r²SCAN predicts that Mg2BaS3 (Immm, orthorhombic) has a directional harmonic mean hole mass ⟨1/m_h*⟩⁻¹ of 0.537 m₀.
SCAN predicts that Lu2S2Se (Immm, orthorhombic) has a calculated direct gap E_g,dir of 2.634 eV.
B1WC gives ZrNH (F-43m, cubic) a calculated electronic band gap of 2.72 eV.
BEEF-vdW gives GeBi2SeTe3 (R3m, rhombohedral) (+3.6% biaxial strain in the (11-20) plane) an atomic volume of 35.5 A^3/atom.
PBEsol gives MgBeSi2As4 (I-42m, tetragonal) an atomic volume of 20.8 A^3/atom.
r²SCAN predicts that Y3AsS2 (P-3m1, trigonal) (on the lattice of Sc3AsS2) has a bulk resistivity at room temperature of 14.3 μΩ cm.
r²SCAN predicts that scheelite-type BaWO4 (I41/a) has a min. optical phonon freq. at Γ (imag. as negative) of 62.17 cm-1, a lattice thermal conductivity at room temperature, averaged over x, y and z of 2.472 W/(m·K), a lattice thermal conductivity perpendicular to the c axis at room temperature of 2.606 W/(m·K), a κ_L,c(300 K) of 2.203 W/(m·K) and a mean κ_lat of the monoisotopic crystal at room temperature of 2.479 W/(m·K). Experimentally, it has a thermal conductivity of 3 W/(m K) (single crystal, 298 K), a thermal conductivity of 2.32 W/(m K) (in the basal plane, at 323 K, by the laser flash method, on a single crystal) and a thermal conductivity of 2.26 W/(m K) (along c, at 323 K, by the laser flash method, on a single crystal).
PBEsol gives Rh2Ir7 (P-31m, trigonal) a calculated electronic band gap of 0.00 eV.